First-principles data

With PBEsol, we obtain for TiAlB4 [P6/mmm, #191] (-3% biaxial strain in the (11-20) plane) a calculated band-gap energy of 0.00 eV.

With rVV10, we obtain for C14H10As4 [P-1] a lowest optical phonon frequency at Γ (imaginary shown as negative) of 50.67 cm-1.

With rev-vdW-DF2, we obtain for PdS2Br6 [P-1, #2] (at 4 GPa) an electron band mass of 0.43 m_0.

With PBEsol, we obtain for RbAgC2 [P42/mmc, #131] an atomic volume of 26.2 Å^3/atom.

Calculations on CaAuBi [P63/mmc, #194] with WC yield an atomic volume of 26.6 Å^3/atom. Experiment gives CaAuBi (F-43m) a volume of 26.80 Å³/atom (diffraction).

Calculations on AlSiO3 [P-31m] with HSE06 yield a calculated minimum direct band gap of 7.219 eV and a hole effective mass mh* harmonically averaged over directions of 0.792 m_0.

With HSE06, we obtain for Pb3HgSnS5 [R3m, #160] a ρ_calc of 7.354 g/cm3, an average nearest-neighbour interatomic distance of 2.894 Å, an a of 4.139 Å, a lattice parameter c of 50.27 Å and an average of the 6 shortest interatomic distances from the Hg site of 2.810 Å.

Calculations on XeF4 [I4/m] with r²SCAN+D3(BJ) yield a calculated minimum direct band gap of 3.886 eV.

Calculations on Co3Cu5 [P4mm, #99] with PBEsol yield an atomic volume of 11.1 Å^3/atom.

Calculations on Cs2La2SSe3 [P3m1, #156] with optPBE-vdW yield an atomic volume of 35.7 Å^3/atom.

With TPSS, we obtain for Al6N3P2As [Pmm2, #25] an average DOS within approximately ±0.4 eV of the Fermi level of 0.143 states/eV per atom.

With TASK, we obtain for BeCdHgSe3 [Cm, #8] a hole effective mass mh* harmonically averaged over directions of 0.343 m_0.

Calculations on Al6MoO12 [R-3, #148] with PET-OMat-S (machine-learned potential) yield an atomic volume of 9.3 Å^3/atom.

With WC, we obtain for AuCuAs2O2Se2 [P-4m2, #115] an average DOS within approximately ±0.2 eV of the Fermi level of 0.121 states/eV per atom.

Calculations on CsRbK2Sr4Bi4 [I4mm, #107] (+0.8% biaxial strain in the (001) plane) with GLLB-SC yield a hole effective mass mh* harmonically averaged over directions of 0.989 m_0.

Calculations on InGaF6 [R-3, #148] with HSE06 yield a calculated band-gap energy of 6.85 eV.